At the rev-vdW-DF2 level, InGaO₃ II shows an average electron effective mass of 0.19 m_0.

According to PBEsol, orthorhombic Hf₄CN₃ [Cmmm] has a unit cell dimension a of 6.400 Å, a unit-cell parameter b of 9.038 Å, a lattice parameter c of 3.195 Å, a density ρ of 13.80 g/cm^3, a mean NN distance of 2.252 Å and a minimum distance from N to its nearest neighbors of 2.260 Å.

According to vdW-DF, rhombohedral TiVC₂ [R-3m] (-1% (11-20) biaxial strain) has a density of states within about 0.2 eV of the Fermi energy of 0.415 states/eV per atom and a mean Fermi velocity ⟨vF⟩ of 4.076 10⁵ m/s.

At the LDA level, La2Ag2Ti3O10 [I4/mmm] shows a unit cell dimension a of 3.795 Å, a lattice parameter c of 27.84 Å, a density ρ of 6.601 g/cm^3, a mean NN distance of 1.977 Å, a minimum distance from O to its nearest neighbors of 1.737 Å and a maximum distance from O to its first-shell neighbors of 1.949 Å. As measured, La2Ag2Ti3O10 (I4/mmm) has a = 3.825, c = 28.884 Å (diffraction).

At the PBE level, tetragonal AlNO₄ [I-4] shows a computed minimum vertical band gap of 6.196 eV.

At the RPBE+D3 level, a sheet of Bi2Te3 (+3% uniaxial strain along a shortest lattice vector) shows an E_vac − E_CBM of 4.4 eV.

At the WC level, MnCo2Ni [P4mm] shows a magnetic moment of 1.1 μB per atom.

According to r²SCAN+D3(BJ), monoclinic zirconium triselenide [P2₁/m] (-0.75% uniaxial deformation along [100]) has an average volume per atom of 24 Å^3/atom. In the lab, unstrained ZrSe3 (P21/m) shows a volume of 23.89 Å³/atom (diffraction).

At the PBEsol level, rutile SnO2 [P42/mnm] (+3.6% biaxial strain in the (001) plane) shows a min. optical phonon freq. at Γ (imag. as negative) of 130.8 cm-1.

At the optB86b-vdW level, cubic tungsten phosphide [Fm-3m] (P = 2.5 GPa) shows a computed VBM–CBM gap of 0.0 eV. Experiment gives WP (B31, Pnma) at ambient pressure a band gap of 0 eV (a metal, no gap).

According to PW91, CdI2-type FeBr2 [P-3m1] has a computed VBM–CBM gap of 0.0 eV.

According to PBEsol, GeSi3 [P-4m2] (+2.4% biaxial strain in the (100) plane) has a lattice parameter c of 5.608 Å, a density ρ of 3.046 g/cm^3, a mean NN distance of 2.389 Å, a minimum distance from Ge to its nearest neighbors of 2.408 Å, a maximum distance from Ge to its first-shell neighbors of 2.435 Å and a strain component in the direction normal to (100) of -1.046 %.